Calculated properties

## Pb3Hf2O7 (I4/mmm), at 1.5 GPa
HSE06 results
calculated minimum direct band gap: 3.053 eV

## MgNb3 (Pm-3n), +1% biaxial strain in the (001) plane
PET-OMat-S (machine-learned potential) results
mean atomic volume: 19 Å^3/atom

## ZnHgBr4, sheet, +1.2% biaxial strain in its plane
SCAN results
reciprocal of the direction-averaged inverse hole effective mass: 0.814 m0
E_strained − E_unstrained: 1.360 meV atom⁻¹
average in-plane stress (tensile positive): 0.553 N/m

## Fe2SSe (P21/m), -3% uniaxial strain along [100], other dimensions held
PBE results
remark: doubtful
electronic density of states near the Fermi level (within about 0.2 eV): 0.417 states/eV per atom
degree of spin polarisation around E_F: 28.43 %

## orthorhombic HfMoTiN₃ (Imm2, no. 44)
PBE+rVV10L results
remark: doubtful: it includes the strain energy of another functional's geometry
formation energy per atom: -1.3 eV per atom

## tetragonal EuPt₈NiAl₂ (I4₁/amd, no. 141)
PBE+U results
mean atomic volume: 17 Å^3/atom

## θ-Al₂O₃, -0.8% biaxial strain in the (001) plane
SCAN results
calculated energy gap: 5.5 eV
measured: unstrained Al2O3 (θ, C2/m): band gap 7.4 eV

## rhombohedral AgCrSe₂ (R3m, no. 160), spins ferromagnetic
WC results
largest atomic spin magnetic moment: 2.748 μB
measured: AgCrSe2 (layered R3m, ordered Ag): ordered moment 2.58 μB (for Cr, 1.5 K, neutron powder diffraction)